Simulation summary

formula & space group & system & measured & method & result \\
\hline
B$_6$CaLi$_2$Te$_2$ & Aea2 & - & - & HSE06 & calculated smallest direct band-gap energy E$_g$,dir 0.68 eV \\
alpha-N & Pa$\bar{3}$ & spin-paired calculation & N2 (Pa-3): optical gap = 8.5 eV (film, 6 K, VUV absorption) & r2SCAN & calculated smallest direct band-gap energy E$_g$,dir 8.30 eV \\
O$_6$Ru$_2$W & P2/c & - & - & r2SCAN & calculated smallest direct band-gap energy E$_g$,dir 0.29 eV \\
CCl$_7$Tc & P$\bar{1}$ & - & - & r²SCAN+rVV10 & calculated smallest direct band-gap energy E$_g$,dir 1.68 eV \\
anatase-type O$_2$Zr & I4$_1$/amd & - & O2Zr (monoclinic, P21/c): smallest direct gap = 5.3 eV (electron energy loss spectroscopy), density = 5.7 g/cm³ & r²SCANh & calculated smallest direct band-gap energy E$_g$,dir 5.60 eV; calculated density 4.78 g/cm3 \\
Mn$_3$O$_8$Si & C2/c & - & - & r²SCAN+U & calculated smallest direct band-gap energy E$_g$,dir 1.59 eV \\
GeS$_5$Sr$_2$Zn & Pca2$_1$ & - & - & r2SCAN & calculated smallest direct band-gap energy E$_g$,dir 2.67 eV \\
CoO$_6$RuZr & P312 & - & - & r²SCAN+U & calculated smallest direct band-gap energy E$_g$,dir 1.29 eV \\